| Crystal | Symmetry | Method | Mean atomic volume [Å³/atom] | measured |
|---|---|---|---|---|
| Sc3Ti2C5 | R-3m | DFT-r2SCAN | 11.8 | - |
| KCuFeF6 | Cc | DFT-HSE06 | 15.8 | - |
| cinnabar-type HgSe | P3121 | r2SCAN+D4 | 26.7 | HgSe (F-43m): volume = 28.07 Å³/atom (diffraction) |
| LiMnGaF7 | Cc | r2SCAN+U | 10.9 | - |
| Cu2CdSiS4 | Pmn21 | DFT-r2SCAN | 19.1 | volume = 19.24 Å³/atom (diffraction) |
| F$_7$TbZr | P2$_1$/m | DFT-PBE | 16.2 | - |
| TiO | Pm-3m | DFT-PBE | 11.3 | TiO (Fm-3m): volume = 9.11 Å³/atom (diffraction) |
| Cs$_2$NiSb$_2$ | Ibam | DFT-r2SCAN | 41.2 | - |
| AlF$_6$LiMg | P312 | DFT-HSE06 | 9.9 | - |
| W4ZnB4 | Immm | DFT-PBE | 10.9 | - |
| Os$_2$Ta$_2$Ti | I4/mmm | DFT-PBE | 16.1 | - |
| VOF$_2$·H$_2$O | Pc | r2SCAN+rVV10 | 9.6 | - |
| delafossite AgO$_2$Rh | R$\bar{3}$m | DFT-r2SCAN | 12.8 | - |
| Cl$_2$O$_4$ | P2$_1$ | rev-vdW-DF2 | 17.6 | - |
| MoO$_5$V | P4/n | r2SCAN+U | 13.1 | volume = 13.30 Å³/atom (diffraction) |
| Cs2MoO4 | Fd-3m | DFT-r2SCAN | 22.5 | Cs2MoO4 (Pnma): volume = 23.15 Å³/atom (diffraction) |